Within MACE-MPA-0 (machine-learned potential), Lu₃PtAu₂ (P4/mmm) is found to have a volume per atom of 21.3 Å3/atom.
Within optB88-vdW, CoNiSe₃ (R3̄) is found to have a volume per atom of 17.3 Å3/atom.
Ti₃Cu₂NiGa₂Al (Amm2) was studied in DFT (PBEsol), where its volume per atom equals 13.9 Å3/atom.
Within r2SCAN meta-GGA, Ti₅CrMn₆ (Immm) (at 7.5 GPa) is found to have a volume per atom of 12.2 Å3/atom.
Within HSE06 hybrid DFT, ScOs₂Ge₂ (I4/mmm) is found to have a volume per atom of 16.9 Å3/atom.
Within PET-OMat-S (machine-learned potential), Cu₂Pt (P3̄m1) is found to have a volume per atom of 13.3 Å3/atom.
Hf₂Co₄MgZn (Amm2) was studied in HSE06 hybrid DFT, where its volume per atom equals 13.7 Å3/atom.
Within r2SCAN meta-GGA, pyrochlore Y₂V₂O₇ is found to have a volume per atom of 11.4 Å3/atom.
PtRhCo₈ (P4/m) (+2% biaxial strain in the (001) plane) was studied in DFT (PBEsol), where its volume per atom equals 11.5 Å3/atom.
As measured, C16H10O4S10 (P-1) at ambient pressure has a volume of 13.41 Å³/atom (110 K, diffraction). Within PET-MAD-S 1.6+D3(BJ) (machine-learned potential), C₁₆H₁₀O₄S₁₀ (P1̄) (at 1 GPa) is found to have a volume per atom of 12.2 Å3/atom.
Experimentally, C8H4N2 (P21/c) at ambient pressure has a volume of 11.77 Å³/atom (293 K, diffraction). Within r2SCAN+D3(BJ), C₈H₄N₂ (P2₁/c) (at 4.5 GPa) is found to have a volume per atom of 9.0 Å3/atom.
Ti₈Ge (I4/mmm) (+2% uniaxial strain along [110]) was studied in DFT (PBEsol), where its volume per atom equals 16.2 Å3/atom.
Within DFT (PBEsol), Y₂W (I4/mmm) (at 2 GPa) is found to have a volume per atom of 24.4 Å3/atom.
Sr₃Mg₂Li₂As₄ (P3̄m1) was studied in BEEF-vdW, where its volume per atom equals 24.9 Å3/atom.
Within PET-OMat-S (machine-learned potential), Hf₂V₂CN₃ (Cmmm) is found to have a volume per atom of 10.6 Å3/atom.
Within HSE06+D3(BJ), Ti₃S₄Te₂ (C2/m) is found to have a volume per atom of 21.0 Å3/atom.
Mg₂BeS₂Te (Cmc2₁) was studied in DFT (PBEsol), where its volume per atom equals 22.3 Å3/atom.
In the lab, C14H14Cl2N2O4Pt (C2/c) at ambient pressure shows a volume of 10.99 Å³/atom (150 K, diffraction). C14H14Cl2N2O4Pt (C2/c) (at 1.5 GPa) was studied in PET-OMat-S+D3(BJ) (machine-learned potential), where its volume per atom equals 9.9 Å3/atom.
Within DFT (PBEsol), Ba₂IrAl (R3m) is found to have a volume per atom of 35.2 Å3/atom.
Within DFT-LDA, Mg₄CuGa (I422) is found to have a volume per atom of 18.1 Å3/atom.
InHgGaF₆ (P312) was studied in PET-MAD-S 1.6 (machine-learned potential), where its volume per atom equals 17.1 Å3/atom.
Zn₃STe₂ (P3m1) was studied in GAM, where its volume per atom equals 27.8 Å3/atom.
C₂₀Cl₁₄N₄ (P1̄) (at 3 GPa) was studied in r2SCAN+D3(BJ), where its volume per atom equals 14.6 Å3/atom.
Cu₂ZnSiTe₄ (P1) was studied in r2SCAN meta-GGA, where its volume per atom equals 26.6 Å3/atom.